First-principles data

compound & symmetry & case & theory & remark & result & measured \\
\hline
Cu2GaAlS4 & I-4 & +2.25% biaxial strain in the (001) plane & DFT (PBE) & doubtful & computed band gap E$_{g}$ 0.9 eV & - \\
goethite (HFeO$_{2}$) & - & - & DFT (PBE) & - & magnetization M 0.0 μB per atom & - \\
κ-Co$_{3}$AlC & - & applied [110]–[001] shear of +4.5% & PET-MAD-S 1.6 (machine-learned potential) & - & energy difference ΔE with respect to the unstrained lattice 6.473 meV/atom; σ$_{shear}$ 4.687 GPa & - \\
TiTaSi$_{2}$ & Pmm2 & - & PET-OMAD-S (machine-learned potential) & doubtful: it relaxed to a cell whose proportions differ from the given one's by over 8%; without LO-TO splitting & ω$_{max}$(Γ) 430 cm-1 & - \\
BiPTa$_{2}$O$_{4}$Te$_{4}$ & Cm & - & DFT (PBEsol) & - & E$_{f}$ -1.1 eV per atom & - \\
GaAl2B2As5 & Imm2 & -1% uniaxial strain along [100] & DFT (PBEsol) & - & energy difference ΔE with respect to the unstrained lattice 0.895 meV/atom; longitudinal stress in uniaxial tension (+) or compression (−) -1.537 GPa & - \\
Pb$_{2}$HgTe$_{3}$ & Imm2 & - & r2SCAN+rVV10 & doubtful & electronic density of states near the Fermi level (within about 0.2 eV) 0.044 states/eV per atom & - \\
Pb2ZrTiO6 & Amm2 & -2.25% biaxial strain in the (001) plane & r2SCAN meta-GGA & - & computed smallest valence-to-conduction band gap at the same k-point 2.688 eV & - \\
Hf2ZrGe3N8 & P1 & - & r2SCAN+D3(BJ)-ATM & doubtful: it includes the strain energy of another functional's geometry & E$_{f}$ -0.8 eV per atom & - \\
TcO$_{2}$ & P4$_{2}$/mnm & - & rSCAN & - & computed band gap E$_{g}$ 0.0 eV & - \\
PtInSn & P-4m2 & - & PET-OMat-S (machine-learned potential) & - & v$_{t}$ (polycrystal) 1.557 km s⁻¹; θ$_{D}$ from the mean sound velocity 184.2 K & - \\
Hf$_{2}$SnGeO$_{8}$ & Immm & biaxially strained by -1.6% in the (001) plane & DFT (PBE) & - & V/N 12 Å³ per atom & - \\
wurtzite CuI & P6$_{3}$mc & +2% strain applied along the [0001] axis & DFT (PBEsol) & - & computed band gap E$_{g}$ 1.0 eV & unstrained CuI (sphalerite, F-43m): band gap 2.95 eV (298 K, direct) \\
rocksalt VO & - & biaxially strained by +3% in the (110) plane & r2SCAN meta-GGA & - & electronic density of states near the Fermi level (within about 0.4 eV) 0.226 states/eV per atom; largest on-site spin moment 2.426 μB & - \\
In3Al2GaSe6 & - & sheet, +1.5% biaxial strain in its plane & DFT (PBEsol) & doubtful & valence band maximum below the vacuum level 6.1 eV & - \\
WMoS4 & - & sheet & PBE0@PBE & - & valence band maximum below the vacuum level 6.4 eV & - \\
TaNbO$_{5}$ & Pm & -1% strain applied along the [001] axis & PET-OMat-S (machine-learned potential) & - & energy difference ΔE with respect to the unstrained lattice 0.598 meV/atom; longitudinal stress in uniaxial tension (+) or compression (−) -1.220 GPa & - \\
Hf$_{4}$CN$_{3}$ & I4/mmm & P = 12 GPa & DFT (PBEsol) & - & electronic density of states near the Fermi level (within about 0.2 eV) 0.249 states/eV per atom & - \\
Sr$_{3}$Hf$_{2}$ZrO$_{9}$ & P$\bar{3}$m1 & - & DFT (PBE) & - & average electron effective mass 0.48 m₀ & - \\
InAlN$_{2}$ & Pmn2$_{1}$ & - & PBE0@PBE & - & computed band gap E$_{g}$ 2.8 eV & Al0.5In0.5N (alloy, wurtzite, P63mc): optical gap 2.56 eV (film, sputtered on sapphire, degenerate n-type 10^20-10^21 cm-3, Burstein-Moss shifted) \\
wurtzite InP & P6$_{3}$mc & - & DFT (PBEsol) & - & V/N 25 Å³ per atom & InP (F-43m): volume 25.41 Å³/atom (diffraction) \\
La$_{2}$NiInSb$_{4}$ & P$\bar{4}$m2 & - & DFT (PBEsol) & - & computed band gap E$_{g}$ 0.0 eV & - \\
GaAlP$_{2}$ & R3m & - & MACE-MPA-0+D3(BJ) (machine-learned potential) & - & V/N 20 Å³ per atom & - \\
V$_{7}$AgO$_{12}$ & C2/m & - & PBE+U & - & a 10.40 Å; unit-cell parameter b 7.535 Å; unit-cell parameter c 7.550 Å; conventional unit cell angle β 133.4 ° & - \\